{"formula": "orthorhombic SnGeSSe", "sg": "Pmc21", "case": "2D sheet, 1 layer", "xc": "PBE", "electron band mass [m₀]": 0.54}
{"formula": "AgInCl4", "sg": "C2/m", "case": "sheet, 1 layer", "xc": "HSE06", "electron affinity χ [eV]": 4.1}
{"formula": "tetragonal In5P4As(100) surface", "sg": "I-4m2", "case": "4.2 Å film", "xc": "PBE", "nearest-neighbor distance averaged over all atoms [angstrom]": 2.526, "film thickness t from the outermost nuclear positions [angstrom]": 3.149, "shortest interatomic distance d_min [angstrom]": 2.507}
{"formula": "GaAl2N3", "sg": "P63mc", "case": "Sn substituting for Ga, 1 in 8", "xc": "PBE", "a [angstrom]": 3.174, "unit-cell parameter c [angstrom]": 15.45, "mean dopant-site bond length (CN = 4) [angstrom]": 2.119, "per-atom volume change ΔV/V0 [%]": 2.037}
{"formula": "cubic PtBiTe", "sg": "P213", "case": "neutral Bi antisite on the Pt site, 24-atom cell, from the pure elements", "xc": "PBEsol", "E_form [eV]": 2.1}
{"formula": "orthorhombic Sn2SiGeO8", "sg": "Immm", "xc": "PBEsol", "a [angstrom]": 6.019, "b lattice parameter [angstrom]": 6.367, "unit-cell parameter c [angstrom]": 6.491}
{"formula": "tetragonal HfO2", "sg": "P42/nmc", "observed": "HfO2 (tetragonal, P42/nmc): density 10010 kg/m³", "xc": "r2SCAN", "a [angstrom]": 3.561, "unit-cell parameter c [angstrom]": 5.173, "crystal density [g/cc]": 10.65, "nearest-neighbor distance averaged over all atoms [angstrom]": 2.051, "shortest interatomic distance d_min [angstrom]": 2.051}
{"formula": "tetragonal Sr2ZrTiO6(100) surface", "sg": "I4/m", "case": "8.4 Å film", "xc": "PBE", "electron affinity χ [eV]": 3.0}
{"formula": "rhombohedral TaNbC2", "sg": "R-3m", "xc": "PBE", "enthalpy of formation [eV per atom]": -0.6}
{"formula": "orthorhombic GaAlNP", "sg": "Pmn21", "xc": "r2SCAN", "remark": "doubtful: the gap is so narrow that the bands may be crossed or inverted", "calculated bandgap [eV]": 0.1}
{"formula": "zinc-blende AlSb", "case": "neutral interstitial Al, 32-atom cell", "xc": "PBE", "largest displacement of a host atom [angstrom]": 0.097}
{"formula": "monoclinic Na2Au2PbGe", "sg": "Cm", "xc": "PBE", "DOS within ~0.4 eV of EF [states/eV per atom]": 0.289}
{"formula": "HfZr3Si8", "sg": "C222", "xc": "SCAN", "DOS within ~0.4 eV of EF [states/eV per atom]": 0.317}
{"formula": "CuInTe2", "sg": "I-42d", "case": "(110) surface, 4.4 Å film", "observed": "bulk CuInTe2 (I-42d): band gap 0.96 eV", "xc": "PBEsol", "calculated minimum direct energy gap [eV]": 0.997}
{"formula": "orthorhombic TiGeO4(100) surface", "sg": "Cmmm", "case": "9.6 Å film", "xc": "MACE-MPA-0 (machine-learned potential)", "surface energy per unit area [J m⁻²]": 0.6}
{"formula": "trigonal Ga2AlAs3", "sg": "P3m1", "case": "neutral Ga vacancy (site 1 of 2), 24-atom cell, from the pure elements", "xc": "MACE-MPA-0+D3(BJ) (machine-learned potential)", "E_form [eV]": 2.8}
{"formula": "orthorhombic CrGeTe2", "sg": "Pnnm", "xc": "LDA", "volume per atom [Å³ per atom]": 24}
{"formula": "monoclinic Mg2SiGeO6", "sg": "Cm", "xc": "PBE", "electron band mass [m₀]": 0.37}
{"formula": "trigonal GaAl2PAs2", "sg": "P3m1", "xc": "PBE", "a [angstrom]": 4.004, "unit-cell parameter c [angstrom]": 9.795}
{"formula": "rock-salt SnAs(001) surface", "case": "11.4 Å film", "xc": "PBEsol", "work function Φ [eV]": 4.6}
{"formula": "Ge5C3", "sg": "P-43m", "xc": "PBE", "isotropic shear modulus μ (Hill approximation) [GPa]": 93.89, "E_VRH [GPa]": 222.2, "maximum zone-centre phonon frequency ω_max of the modelled cell [cm^-1]": 580.8, "ΔH_mix from the Fd-3m end members C and Ge [meV/atom]": 626.6, "Poisson's ratio from the Hill-averaged bulk and shear moduli": 0.183, "Vickers hardness HV from an empirical formula [GPa]": 14.18}
{"formula": "rhombohedral Li2TaNbO6", "sg": "R-3", "xc": "MACE-MPA-0 (machine-learned potential)", "remark": "without LO-TO splitting", "highest optical phonon frequency at Γ [cm^-1]": 883}
{"formula": "trigonal InAlSb2(11-20) surface", "sg": "P3m1", "case": "4.5 Å film", "xc": "r2SCAN", "surface energy per unit area [J m⁻²]": 0.4}
{"formula": "InGaS3", "sg": "Cm", "case": "(010) surface, 3.8 Å film", "observed": "bulk InGaS3 (P61): band gap 2.73 eV (imaging spectroscopic ellipsometry)", "xc": "PBEsol", "calculated bandgap [eV]": 2.2}